Hg3O2(SO4) (P31): theory against experiment

Volume
- calculated, r2SCAN+rVV10: 14.27 Å³/atom
- calculated, r²SCAN: 14.74 Å³/atom
- lab: 14.37 Å³/atom (diffraction)